DFT results

DFT-r2SCAN run on MgSbO3(OH) in Pm finished: G = 92 GPa, tensile modulus = 224 GPa
r²SCAN+rVV10 run on CuTe2Cl in P2_1/c finished: G = 13 GPa, tensile modulus = 32 GPa
DFT-r2SCAN run on SrZnBi2 in I4/mmm finished: G = 21 GPa, tensile modulus = 53 GPa
r²SCAN+rVV10 run on BaCuSi2O6 in P4/mmm finished: G = 26.4 GPa, tensile modulus = 72.4 GPa
DFT-r2SCAN run on MgPt2In in I4/mmm finished: G = 65 GPa, tensile modulus = 172 GPa
DFT-r2SCAN run on NiRhSe2 in P-3m1 finished: G = 30 GPa, tensile modulus = 84 GPa
DFT-PBE run on CeCoIn5 in P4/mmm finished: G = 39.3 GPa, tensile modulus = 98 GPa
DFT-r2SCAN run on Os2VGa in Fm-3m finished: G = 143.8 GPa, tensile modulus = 371 GPa
r²SCAN+rVV10 run on Tl2Pt3S4 in Immm finished: G = 19 GPa, tensile modulus = 54 GPa
r²SCAN+rVV10 run on TlRh2SbO6 in R-3 finished: G = 32 GPa, tensile modulus = 83.5 GPa
r²SCAN+rVV10 run on CsCu2AuTe2 in C2/m finished: G = 16.1 GPa, tensile modulus = 42.1 GPa
r²SCAN+rVV10 run on ScCr2O3Cl3 in Pmmn finished: G = 30 GPa, tensile modulus = 74 GPa
DFT-PBE run on TiBe3 in R-3m finished: G = 108.2 GPa, tensile modulus = 253 GPa
DFT-r2SCAN run on VPd3 in Pm-3m finished: G = 78 GPa, tensile modulus = 205 GPa; vs experiment: VPd3 (I4/mmm): shear modulus = 75.5 GPa (ultrasonic sound velocities at 10 MHz)
r²SCAN+rVV10 run on ZnIn2P2 in Cm finished: G = 11 GPa, tensile modulus = 29 GPa
DFT-r2SCAN run on VReGa8 in Pm-3m finished: G = 71 GPa, tensile modulus = 173 GPa